Simulation summary

Gd2Fe17C (C2/m) | PBE+U | V/N: 13 A^3/atom
Si2CGe (Cm), -1% biaxial strain in the (001) plane | DFT-PBEsol | longest Ge bond length in the first coordination shell: 2.458 Å | ε⊥ (normal to the (001) plane): 0.709 %
In2CS (R3m) | RPBE+D3 | calculated electronic band gap: 0.0 eV
Ge2SiN4 (P21/m), +2.4% biaxial strain in the (001) plane, other dimensions held | HSE06@PBE | calculated min. direct gap: 4.186 eV
tetragonal PbTiO3 (P4mm), -0.8% biaxial strain in the (110) plane | DFT-PBEsol | V/N: 13 A^3/atom; vs lab value: unstrained PbTiO3 (P4mm): volume 12.63 Å³/atom (diffraction)
CaRbClI2 (P4/mmm, no. 123), under an applied pressure of 4 GPa | DFT-PBE | V/N: 36 A^3/atom
HfWO5 (Pmma), at 2.5 GPa | PET-MAD-S 1.6 (machine-learned potential) | V/N: 12 A^3/atom
Sn2GeSi (P-4m2, no. 115) | DFT-PBEsol | ΔEf: 0.1 eV/atom
Zr2PbBaO6 (P4/mmm, no. 123), +0.5% (001) biaxial strain | DFT-PBE | E_strained − E_unstrained: 0.688 meV/atom | mean in-plane stress σ∥ (positive = tensile): 1.593 GPa
aluminium tantalate (Cmc21, no. 36) | DFT-PBE | ρ_calc: 6.143 g/cm³ | ⟨dNN⟩: 1.851 Å | length of lattice vector a: 3.635 Å | unit-cell parameter b: 16.12 Å | lattice constant c: 5.018 Å | average distance from the Al site to its 6 nearest neighbors: 2.091 Å; vs lab value: AlTaO4 (alumotantite, Pbcn): density 7.47 g/cm³
Ge3Si13 (Cm, no. 8), [100] axis strained uniaxially by +1% | SevenNet-0 (machine-learned potential) | E_strained − E_unstrained: 0.742 meV/atom | uniaxial stress σ (positive in tension): 1.140 GPa
Pt2SrPbO6 (P-6m2, no. 187) | DFT-r2SCAN | ΔEf: -1.2 eV/atom
GaAlInSc2N5 (Cm, no. 8) | DFT-PBE | CBM effective mass: 0.56 m₀
Mg2SrCO (P3m1, no. 156) | DFT-PBEsol | V/N: 15 A^3/atom
germanium monoselenide, freestanding sheet | DFT-HSE06 | calculated min. direct gap: 1.249 eV
TiZrBa2S6 (P-3m1, no. 164), -2.4% (11-20) biaxial strain | PBE0 | calculated min. direct gap: 0.872 eV